DFT results

When orthorhombic ordered Ge₀.₅Sn₀.₅V₂C₂ (No. 44) is calculated with DFT (PBE), the electronic DOS in a window of about ±0.2 eV centered on the Fermi energy is 0.638 states/eV per atom, the spin polarization P close to the Fermi level is 19.44 % and the max. atomic spin moment m_s is 1.840 μB.
When monoclinic ordered Hf₀.₂₅Zr₀.₂₅Ti₀.₅O₂ (No. 8) is calculated with HSE06 hybrid DFT (remark: doubtful: the cell may not be fully relaxed), the computed electronic band gap is 3.64 eV.
When CuAu-ordered GaSb₀.₅As₀.₅ (No. 115) (+0.8% equibiaxial strain in (100)) is calculated with optB88-vdW, the lowest zone-centre optic mode frequency (negative when imaginary) is 70.69 cm⁻¹.
We ran DFT (PBE) on trigonal MgS (No. 156) (-1% equibiaxial strain in (0001)) (remark: without LO-TO splitting) and found that its highest-frequency Γ mode without LO–TO splitting is 414 cm⁻¹. As measured, unstrained MgS (Fm-3m) has a highest zone-centre phonon of 240 cm⁻¹ (infrared spectroscopy).
We ran HSE06 hybrid DFT on monoclinic ordered Mg₂Ge₀.₅Sn₀.₅O₄ (No. 10) and found that its computed electronic band gap is 4.90 eV.
We ran r2SCAN meta-GGA on orthorhombic ordered Sr₀.₅Ca₀.₅V₂O₄ (No. 44) and found that its computed band gap on the k-point mesh, which may exceed the true gap (0 if below 0.1 eV) is 0.22 eV.
When monoclinic ordered Cd₀.₇₅Zn₀.₂₅S₀.₇₅Se₀.₂₅ (No. 6) (+0.75% uniaxial strain parallel to [010]) is calculated with GLLB-SC, the hole effective mass (harmonic mean over directions) is 0.385 m_0.
We ran DFT (PBEsol) on NiVSbO6 (Cc) (remark: not the ground state) and found that its formation energy from the elements is -1.48 eV per atom.